Within r2SCAN+rVV10, trigonal SrHgPaCl<sub>6</sub> (P-31c) is found to have a volume per atom of 36.0 A^3/atom.
Within DFT-r2SCAN, Y5Rh2Au2 (Cmce) is found to have a volume per atom of 23.7 A^3/atom.
Within DFT-r2SCAN, orthorhombic Sc<sub>2</sub>Pt<sub>4</sub>GaGe (Amm2) is found to have a volume per atom of 16.6 A^3/atom.
tetragonal Yb<sub>5</sub>Ag<sub>3</sub> (I4/mcm) was studied in DFT-r2SCAN, where its volume per atom equals 27.2 A^3/atom. In experiments on it, the volume is 29.33 Å³/atom (diffraction).
ZrTaRh2 (Amm2) was studied in DFT-r2SCAN, where its volume per atom equals 17.0 A^3/atom.
Ca3Fe2Cu2As4 (P2/c) was studied in DFT-r2SCAN, where its volume per atom equals 19.8 A^3/atom.
Within r2SCAN+rVV10, monoclinic CeSeSI<sub>2</sub> (C2/m) is found to have a volume per atom of 35.5 A^3/atom.
Within r2SCAN+rVV10, Tl4HoTm3S8 (R-3m) is found to have a volume per atom of 25.0 A^3/atom.
hexagonal DyV<sub>6</sub>Sn<sub>6</sub> (P6/mmm) was studied in DFT-r2SCAN, where its volume per atom equals 18.4 A^3/atom.
Within r2SCAN+rVV10, monoclinic La<sub>4</sub>SbTe<sub>2</sub>S (P2/m) is found to have a volume per atom of 31.9 A^3/atom.
Within r2SCAN+rVV10, triclinic C<sub>28</sub>H<sub>18</sub>N<sub>6</sub>O<sub>10</sub>Zn<sub>2</sub> (P-1) is found to have a volume per atom of 9.8 A^3/atom.
rhombohedral CuMn<sub>4</sub>PaS<sub>8</sub> (R3m) was studied in DFT-r2SCAN, where its volume per atom equals 19.9 A^3/atom.
Within DFT-r2SCAN, rhombohedral Ca<sub>3</sub>PdAg<sub>8</sub> (R3m) is found to have a volume per atom of 20.6 A^3/atom.
Within DFT-r2SCAN, tetragonal TiPd<sub>5</sub>Si (P4/mmm) is found to have a volume per atom of 14.9 A^3/atom.
Within r2SCAN+rVV10, triclinic C<sub>10</sub>H<sub>16</sub>Cl<sub>2</sub>N<sub>4</sub>O<sub>8</sub> (P-1) is found to have a volume per atom of 9.2 A^3/atom. Experimentally, it has a volume of 10.02 Å³/atom (291 K, diffraction).
monoclinic Y<sub>4</sub>Nb<sub>2</sub>Zn<sub>3</sub>C<sub>3</sub> (C2/c) was studied in DFT-r2SCAN, where its volume per atom equals 18.2 A^3/atom.